[MACE-MPA-0 (machine-learned potential)] AlSc2N3 [P-3m1], P3m1 ordering, 33% unlike pairs: volume = 10.5 Å³/atom
[DFT-PBE] NbWTe4, sheet, +1% biaxial strain in its plane (remark: without LO-TO splitting): highest-frequency Γ mode without LO–TO splitting = 254 1/cm
[GFN1-xTB (tight binding)] NbWS4 [P-6m2], +4.5% biaxial strain in the (0001) plane: volume = 18.1 Å³/atom
[DFT-PBEsol] ordered GaSb0.5As0.5 [Pmn2_1]: ΔEf = -0.20 eV atom⁻¹
[DFT-PBEsol] AlInPSb [Pmm2], +2.4% uniaxial deformation along [001] (remark: without LO-TO splitting): highest-frequency Γ mode without LO–TO splitting = 362 1/cm
[DFT-PBE] H4MgO2BrCl [Cm], constrained to the H4MnO2BrCl lattice: electron effective mass m* = 0.40 mₑ
[PBE+U] Gd4IrNi6Si6 [Im-3m]: net magnetic moment μ = 1.73 Bohr magnetons per atom
[PBE+U] FeAgK2F6 [Fm-3m], +1% uniaxial deformation along [111] (remark: not the ground state): net magnetic moment μ = 0.50 Bohr magnetons per atom
[DFT-PBE] cubic potassium tantalate, +0.8% biaxial strain parallel to (111): volume = 13.0 Å³/atom; vs measured: unstrained KTaO3 (Pm-3m): volume 12.69 Å³/atom (298 K, diffraction)
[DFT-PBEsol] In2GaAl2P5 [Cm], on the lattice of In2GaAl2As5: calculated Eg = 0.91 eV
[PBE0] Ba3NAs [Pm-3m], -0.5% uniaxial strain along [111]: calculated min. direct gap = 0.849 eV
[DFT (r2SCAN)] AlBNP [P3m1]: calculated min. direct gap = 1.713 eV
[MACE-MPA-0 (machine-learned potential)] WTiGe2Si2 [P4mm]: ΔEf = -0.23 eV atom⁻¹
[SevenNet-0 (machine-learned potential)] ZrHfBa2O6 [P4/mmm]: volume = 15.1 Å³/atom
[DFT-PBEsol] TaLaSr2O6 [P4/mmm]: volume = 15.9 Å³/atom
[PET-MAD-S 1.6 (machine-learned potential)] TaScP2Cl2 [P2/m] (remark: doubtful: it includes the strain energy of another functional's geometry): ΔEf = -0.89 eV atom⁻¹